formula & space group & case & measured & method & remark & result \\
\hline
NiAs-type CrSb & P63/mmc & spins ferromagnetic & CrSb (P63/mmc): formation enthalpy = -5.999 kJ/mol, or -0.03109 eV/atom (powder, 298 K, high-temperature direct synthesis calorimetry) & GGA-PBEsol & doubtful: it includes the strain energy of another functional's geometry & formation energy from the elements 0.16 eV per atom \\
tetragonal Pt$_{2}$AgTi & P4/mmm & lattice fixed to that of TiAgAl$_{2}$ & - & GGA-PBEsol & - & ⟨d$_{NN}$⟩ 2.782 Å; mean distance between the platinum site and the 12 closest atoms 2.814 Å \\
orthorhombic ZnMgSiO$_{4}$ & Imma & biaxially strained by +0.8% in the (001) plane & - & rigid-ion Morse (force field) & - & cell volume per atom 10.0 Å3/atom \\
rhombohedral RuLaBa$_{2}$O$_{6}$ & R$\bar{3}$ & - & - & GGA-PBEsol & doubtful: the gap is so narrow that the bands may be crossed or inverted & calculated VBM–CBM gap 0.11 eV \\
γ-GeTe & Pnma & - & GeTe (Fm-3m): volume = 27.16 Å³/atom (diffraction) & LDA & doubtful & cell volume per atom 25.0 Å3/atom \\
fcc Ir & Fm-3m & - & volume = 14.15 Å³/atom (diffraction) & AM05 & - & cell volume per atom 14.0 Å3/atom \\
tetragonal Zr$_{5}$SiN$_{8}$ & I$\bar{4}$ & - & - & GGA-PBEsol & - & formation energy from the elements -1.39 eV per atom \\
NaCl-type SrO & - & at 20 GPa & SrO (Fm-3m) at ambient pressure: volume = 17.01 Å³/atom (diffraction) & r²SCAN & - & cell volume per atom 14.8 Å3/atom \\
CeRhIn5 & P4/mmm & - & - & PW91 & - & net spin moment 0.10 μB/atom \\
cubic SnFe$_{3}$ & Fm$\bar{3}$m & - & - & PET-OMat-S (machine-learned potential) & - & polycrystalline shear modulus in the Voigt-Reuss-Hill approximation 34.10 GPa; Hill-averaged Young's modulus 91.73 GPa; stiffness matrix element C11 107.8 GPa; stiffness matrix element C12 93.91 GPa; stiffness matrix element C44 83.42 GPa; ν$_{H}$ 0.345 \\
Al4PSbAs2 & I-4 & +2.4% biaxial strain in the (110) plane, other dimensions held & - & r²SCAN & - & ⟨d$_{NN}$⟩ 2.483 Å; shortest Sb–X distance (X in the first shell) 2.649 Å; maximum first-shell bond length around antimony 2.668 Å \\
Sn$_{3}$CdO$_{4}$ & - & 2D sheet, lattice fixed to that of MgSn$_{3}$O$_{4}$ & - & r²SCAN & - & ⟨d$_{NN}$⟩ 2.178 Å; vertical distance between the top and bottom atoms 2.386 Å; mean distance between the cadmium site and the 4 closest atoms 2.183 Å \\
cubic Ti$_{3}$TaC$_{4}$ & P$\bar{4}$3m & - & - & PET-OMat-S (machine-learned potential) & without LO-TO splitting & ω$_{max}$(Γ) 746 cm⁻¹ \\
body-centered cubic Ta & - & biaxially strained by +3% in the (110) plane & unstrained Ta (Im-3m): volume = 18.01 Å³/atom (diffraction) & optB88-vdW & - & cell volume per atom 18.6 Å3/atom \\
trigonal InCuO$_{2}$ & P3m1 & -2.25% biaxial strain in (0001), no Poisson relaxation & - & LDA & - & electronic density of states near the Fermi level (within about 0.2 eV) 0.402 states/eV per atom; mean magnitude of the group velocity on the Fermi surface 1.998 10⁵ m/s; E(ε) − E(0) 13.32 meV atom⁻¹; avg. in-plane stress (+ = tension) -7.521 GPa \\
monoclinic NiCoGeSi & P2$_{1}$ & [010] axis strained uniaxially by +2% & - & GGA-PBEsol & - & cell volume per atom 11.6 Å3/atom \\
HfTi3O8 & Cm & -1.5% biaxial strain in the (001) plane & - & GFN1-xTB (tight binding) & - & cell volume per atom 11.0 Å3/atom \\
cubic TaK$_{2}$SbO$_{6}$ & Fm$\bar{3}$m & - & - & GGA-PBE & - & polycrystalline shear modulus in the Voigt-Reuss-Hill approximation 113.6 GPa; Hill-averaged Young's modulus 273.7 GPa; stiffness matrix element C11 344.1 GPa; stiffness matrix element C12 59.60 GPa; stiffness matrix element C44 97.70 GPa \\
SnMoTe4 & P3m1 & at 4 GPa & - & rev-vdW-DF2 & - & calculated VBM–CBM gap 0.00 eV \\
tetragonal AgCeSb$_{2}$ & P4/nmm & - & saturation moment per atom = 0.1175 μB (tetragonal, single crystal, 2 K, magnetisation) & LDA & - & net spin moment 0.13 μB/atom \\
hexagonal ReNb$_{3}$S$_{8}$ & P$\bar{6}$m2 & at 1.5 GPa & - & RPBE & - & electronic density of states near the Fermi level (within about 0.4 eV) 0.662 states/eV per atom \\
HgB2TiO6 & R-3 & -0.75% biaxial strain in the (0001) plane & - & GGA-PBEsol & - & calculated VBM–CBM gap 2.21 eV \\
tetragonal Fe$_{2}$As & - & biaxially strained by -0.75% in the (001) plane & - & PET-OMat-S (machine-learned potential) & - & E(ε) − E(0) 0.680 meV atom⁻¹; avg. in-plane stress (+ = tension) -1.098 GPa \\
AgAlSSe & R3m & -1.5% biaxial strain in the (0001) plane & - & revPBE+D3(BJ) & - & E(ε) − E(0) 1.857 meV atom⁻¹; avg. in-plane stress (+ = tension) -0.840 GPa \\
orthorhombic WNb & Cmmm & [010] axis strained uniaxially by -0.75% & - & GGA-PBEsol & - & unit-cell parameter a 3.209 Å; b-axis length 4.482 Å; c lattice constant 4.560 Å; theoretical density 14.02 g cm⁻³; ⟨d$_{NN}$⟩ 2.756 Å; shortest W–X distance (X in the first shell) 2.756 Å \\
BaCuGaP2 & I-4m2 & +3.38% shear strain between [100] and [001] & - & PBE+D4 & doubtful & electronic density of states near the Fermi level (within about 0.2 eV) 0.090 states/eV per atom \\
orthorhombic ScB$_{2}$N$_{3}$ & Fmm2 & - & - & rev-vdW-DF2 & - & theoretical density 2.553 g cm⁻³; ⟨d$_{NN}$⟩ 1.546 Å; unit-cell parameter a 2.680 Å; b-axis length 6.783 Å; c lattice constant 15.54 Å; mean distance between the scandium site and the 3 closest atoms 1.979 Å \\
fcc Pt & - & - & shear modulus = 61.2 GPa (fcc), Young's modulus = 173 GPa (fcc, 293 K), C11 = 347 GPa (cubic, single crystal, 298 K), C12 = 250.7 GPa (single crystal, 300 K), C44 = 76.5 GPa (single crystal, 300 K), Poisson's ratio = 0.3961 (cubic, 298 K) & EAM (force field) & - & polycrystalline shear modulus in the Voigt-Reuss-Hill approximation 62.16 GPa; Hill-averaged Young's modulus 173.7 GPa; stiffness matrix element C11 341.9 GPa; stiffness matrix element C12 250.1 GPa; stiffness matrix element C44 76.14 GPa; ν$_{H}$ 0.397 \\
Al4AsP3 & P-43m & on the lattice of Ga4AsP3 & - & PBE+D3(BJ) & - & calculated direct gap E$_{g}$,dir 1.371 eV \\
tetragonal TiSr$_{2}$N$_{2}$Br$_{2}$ & I4/mmm & [001] axis strained uniaxially by -1.6% & - & PET-OMAD-S (machine-learned potential) & - & cell volume per atom 19.4 Å3/atom \\
tetragonal GaCuBTe$_{4}$ & I$\bar{4}$ & - & - & WC & - & calculated VBM–CBM gap 0.00 eV \\
Hg2BeSTe2 & Imm2 & - & - & SevenNet-0 (machine-learned potential) & doubtful: it relaxed to a cell whose proportions differ from the given one's by over 8% & cell volume per atom 27.9 Å3/atom \\